DFT results

[DFT-LDA] ordered CdS₀.₅Se₀.₅ in P4̄m2, P_Se center, 1 out of 8 (remark: doubtful: it includes the strain energy of another functional's geometry): substitutional energy = 2.1 eV
[PET-OMAD-S (machine-learned potential)] In6AlGaSe8 in P-42m (remark: doubtful: the cell and its end members may not have kept one structure): alloy formation enthalpy from the I4̄2m parent compounds In₃GaSe₄ and In₃AlSe₄ = -0.006 meV/atom
[DFT (PBEsol)] WSSe in P3m1: theoretical maximum gap around the Fermi energy = 0.360 eV, theoretical energy separation between the highest filled and lowest empty states = 0.360 eV [observed: WSSe (P3m1): optical gap 1.9 eV (film, 1 layer, 0 K, photoluminescence)]
[DFT (PBE)] ordered Mg₀.₅Zn₀.₅O in Cm, V_Mg⁰ center (site 2 of 3), 36 atoms/cell: mean outward relaxation of the nearest neighbours around the defect = 0.230 Å, maximum change in position of a host atom = 0.243 Å
[HSEsol] HfSnSi₂O₈ in Immm (remark: doubtful: it includes the strain energy of another functional's geometry): alloy formation enthalpy from the Cmmm parent compounds SnSiO₄ and HfSiO₄ = 7.294 meV/atom
[DFT (PBE)] 4H-germanium: average volume per atom = 24 Å^3/atom [observed: Ge (Fd-3m): volume 22.63 Å³/atom (diffraction)]
[DFT (PBE)] (112̄0) LaAgCu surface in P6̄m2, 9.2 Å slab: surface energy γ = 1.0 J/m2
[HSE06@PBE] Cd₂ZnCl₆ in C2/m, atomically thin sheet, thickness 1 layer: theoretical band gap = 5.4 eV
[MACE-MPA-0 (machine-learned potential)] (112̄0) HgZnSSe surface in R3m, 6.2 Å slab: surface energy γ = 0.3 J/m2
[HSEsol] ordered Sn₀.₅Si₂.₅N₄ in Pm, O_N center (site 4 of 8), dopant: O, 6.25%: theoretical maximum gap around the Fermi energy = 2.001 eV, theoretical energy separation between the highest filled and lowest empty states = 1.026 eV, cell spin magnetic moment = 0.981 μ_B, maximum local spin moment = 0.289 μ_B
[PBE+D3(BJ)] HfNbSe4 in P2/m, sheet, 3 layers: work function = 5.0 eV
[HSE06@PBE] In₆AlGaP₈ in P1: theoretical band gap = 1.4 eV
[DFT (PBE)] (001) rutile-type zirconium oxide surface, 4.8 Å slab (remark: doubtful: it includes the strain energy of another functional's geometry): surface energy γ = 2.0 J/m2 [observed: ZrO2 (monoclinic, P21/c): mean surface energy 3.4 J/m² (surface enthalpy, anhydrous surface, averaged over facets, calorimetry on nanoparticles)]
[WC] rutile molybdenum(IV) oxide in P4₂/mnm: E_form = -2.1 eV atom⁻¹ [observed: formation enthalpy -130 kcal/mol, or -1.879 eV/atom (tetragonal, TiO2 type, 298 K)]
[r2SCAN meta-GGA] TiTaSi₄ in Amm2: average volume per atom = 14 Å^3/atom
[DFT (PBEsol)] (100) TiGeSi surface in Fdd2, 4.9 Å slab: surface energy γ = 1.4 J/m2
[DFT (PBE)] GaAlO3 in Cm: average volume per atom = 10 Å^3/atom
[DFT (PBEsol)] Na₂ZnHgH₆ in Fm3̄m: average volume per atom = 11 Å^3/atom
[GFN1-xTB (tight binding)] W₂HfMoS₄Se₄ in Pm (remark: doubtful: it relaxed to a cell whose proportions differ from the given one's by over 8%): electronic DOS in a window of about ±0.4 eV centered on the Fermi energy = 0.285 states/eV per atom, Voigt–Reuss–Hill shear modulus = 26.48 GPa, VRH Young's modulus = 67.87 GPa, highest Gamma-point phonon wavenumber of the calculated cell = 371.9 cm⁻¹, polycrystalline Poisson's ratio ν (Hill average) = 0.281
[EAM (force field)] Ni₂Cu₅ in C2/m: lowest zone-center optical phonon frequency (negative if imaginary) = 107.4 cm⁻¹
[DFT (PBE)] Y₂ScNbO₇ in Cm: electron effective mass m* = 3.34 m₀
[PET-MAD-S 1.6 (machine-learned potential)] (112̄0) VMoN₂ surface in P6̄m2, 7.1 Å slab: surface energy γ = 2.9 J/m2
[DFT (PBE)] ZrSnTe in P4/nmm: average volume per atom = 25 Å^3/atom
[DFT (PBE)] ScBS3 in I-4m2, (100) surface, 5.1 Å film (remark: doubtful): work function = 3.8 eV